{"compound": "ordered Na0.75Li0.25CuS", "space_group": "C2/m, monoclinic", "method": "PET-OMat-S+D3(BJ) (machine-learned potential)", "formation energy [eV per atom]": -0.7}
{"compound": "Nb2W3Cr4", "space_group": "P-3m1, trigonal", "method": "HSE12s", "cell volume per atom [Å^3/atom]": 14}
{"compound": "TaIrPtZn", "space_group": "I-4m2", "method": "DFT (r2SCAN)", "formation energy [eV per atom]": -0.6}
{"compound": "ZnSnAsSb", "space_group": "I212121", "method": "DFT (PBEsol)", "formation energy [eV per atom]": -0.1}
{"compound": "Rh4NiPtAl6", "space_group": "I4/mmm, tetragonal", "method": "DFT-LDA", "calculated band gap [eV]": 0.0}
{"compound": "Y3Ru2Cd", "space_group": "P4/mmm, tetragonal", "method": "DFT (PBEsol)", "softest optical mode frequency at q = 0 (negative if unstable) [cm⁻¹]": 62.75, "e-ph resistivity at 300 K (I ∥ c) [μΩ-cm]": 17.58, "mean free path le of conduction electrons at 300 K [nm]": 8.864}
{"compound": "AgCuC2", "space_group": "C2/m, monoclinic", "method": "SOGGA", "formation energy [eV per atom]": 1.8}
{"compound": "wurtzite cadmium oxide", "method": "MACE-MPA-0 (machine-learned potential)", "softest optical mode frequency at q = 0 (negative if unstable) [cm⁻¹]": 55.13}
{"compound": "Mg2Bi2O7", "space_group": "C2/m, monoclinic", "method": "hybrid DFT (HSE06)", "calculated lowest direct band-gap energy E_dir [eV]": 2.232, "GH [GPa]": 27.95, "E_VRH [GPa]": 75.61, "polycrystalline Poisson's ratio ν (Hill average)": 0.353, "longitudinal sound velocity vl (polycrystalline) [km s⁻¹]": 4.552, "polycrystalline transverse sound velocity [km s⁻¹]": 2.171}
{"compound": "MgAg5", "space_group": "F-43m", "method": "DFT (PBEsol)", "density [g/cc]": 8.526, "avg. NN distance rNN [angstrom]": 2.841, "a-axis length [angstrom]": 7.601, "average distance from the Mg site to its 16 nearest neighbors [angstrom]": 3.186}
{"compound": "Na5CuSb2", "space_group": "R-3m, rhombohedral", "method": "CAM-B3LYP", "calculated band gap [eV]": 3.5}
{"compound": "yavapaiite-type SrGeP2O8", "space_group": "C2/m, monoclinic", "system": "-1% strain applied along the [010] axis", "method": "DFT (r2SCAN)", "ΔE vs. the undeformed cell [meV per atom]": 0.914, "uniaxial stress (tension positive) [GPa]": -2.400}
{"compound": "ordered Li0.5Rb0.5NaS", "space_group": "P4mm, tetragonal", "method": "SOGGA11", "softest optical mode frequency at q = 0 (negative if unstable) [cm⁻¹]": -413.8, "direction-averaged optical dielectric constant": 4.006, "static refractive index n(0) averaged over directions": 2.002, "ne − no": -0.134}
{"compound": "Ra2SO", "space_group": "Imm2", "method": "DFT-LDA", "hole conductivity effective mass (directional harmonic mean) [m0]": 0.983}
{"compound": "InBiCl6", "space_group": "P312, trigonal", "method": "vdW-DF-cx", "calculated lowest direct band-gap energy E_dir [eV]": 3.469}
{"compound": "MgHg2Zn2Se5", "space_group": "I-4m2", "method": "HISS", "cell volume per atom [Å^3/atom]": 26}
{"compound": "chalcopyrite silver indium sulfide", "method": "hybrid DFT (HSE06)", "calculated band gap [eV]": 1.5, "measured": "band gap = 1.86 eV (300 K, polarized electroreflectance)"}
{"compound": "rhodium (Rh)", "space_group": "I4/mmm, tetragonal", "method": "vdW-DF3-opt1", "near-Fermi-level density of states (DOS, window half-width ≈ 0.2 eV) [states/eV per atom]": 1.495, "mean magnitude of the group velocity on the Fermi surface [10⁵ m/s]": 5.272}
{"compound": "ordered K1.5Rb0.5PdO2", "space_group": "Cm, monoclinic", "method": "DFT (r2SCAN)", "remark": "doubtful", "hole conductivity effective mass (directional harmonic mean) [m0]": 2.031}
{"compound": "Pd2AuZn3", "space_group": "P4/mmm, tetragonal", "system": "pressurized to 10 GPa", "method": "LAK", "cell volume per atom [Å^3/atom]": 15}
{"compound": "HfPdGe2", "space_group": "P4/mmm, tetragonal", "method": "HISS", "cell volume per atom [Å^3/atom]": 17}
{"compound": "LuSc3S3O4", "space_group": "Amm2", "method": "MACE-MPA-0+D3(BJ) (machine-learned potential)", "GH [GPa]": 40.88, "E_VRH [GPa]": 108.3, "Γ-point frequency of the computational cell's topmost phonon branch [cm⁻¹]": 570.2, "polycrystalline Poisson's ratio ν (Hill average)": 0.324, "longitudinal sound velocity vl (polycrystalline) [km s⁻¹]": 5.637, "polycrystalline transverse sound velocity [km s⁻¹]": 2.875}
{"compound": "lutetium niobate (LuNbO4)", "space_group": "P21/c, monoclinic", "method": "DFT (PBEsol)", "Debye temperature from elastic constants [K]": 500.4}
{"compound": "K3Br2ClF6", "space_group": "C2/m, monoclinic", "method": "DFT (r2SCAN)", "calculated band gap [eV]": 3.3}
{"compound": "calcium titanate (CaTiO3)", "space_group": "R-3, rhombohedral", "method": "HSE06+BSE", "binding energy of the lowest zero-momentum exciton [eV]": 0.952, "energy of the lowest optically active exciton [eV]": 4.487, "BSE refractive index at 589 nm": 2.196, "measured": "CaTiO3 (perovskite, Pnma): refractive index = 2.34 (at 589 nm)"}
{"compound": "Ba2OPo", "space_group": "P4/nmm, tetragonal", "method": "DD-RSH-CAM", "calculated lowest direct band-gap energy E_dir [eV]": 2.906}
{"compound": "Ga2Al2As3Bi", "space_group": "Fmm2, orthorhombic", "method": "DFT (PBEsol)", "remark": "without LO-TO splitting", "highest Γ-point phonon frequency [cm⁻¹]": 352}
{"compound": "TaVSiC3", "space_group": "P3m1, trigonal", "method": "hybrid DFT (HSE06)", "near-Fermi-level density of states (DOS, window half-width ≈ 0.2 eV) [states/eV per atom]": 0.227, "GH [GPa]": 93.98, "E_VRH [GPa]": 247.3, "elastic stiffness c11 [GPa]": 404.1, "elastic stiffness c12 [GPa]": 149.5, "elastic stiffness c13 [GPa]": 122.7}
{"compound": "Ga3BP4", "space_group": "R3m, rhombohedral", "method": "PET-MAD-S 1.6 (machine-learned potential)", "cell volume per atom [Å^3/atom]": 18}
{"compound": "CsCl-type YAl", "method": "DFT (r2SCAN)", "near-Fermi-level density of states (DOS, window half-width ≈ 0.4 eV) [states/eV per atom]": 0.390}
{"compound": "InGaSe2I2", "space_group": "P1", "method": "r2SCAN+D3(BJ)-ATM+SOC", "remark": "doubtful: it includes the strain energy of another functional's geometry", "alloy formation enthalpy from the C2/m parent compounds GaSeI and InSeI [meV per atom]": 11.34}
{"compound": "ordered MgHfAs0.5P1.5", "space_group": "Pm, monoclinic", "method": "MACE-MPA-0 (machine-learned potential)", "softest optical mode frequency at q = 0 (negative if unstable) [cm⁻¹]": 60.55}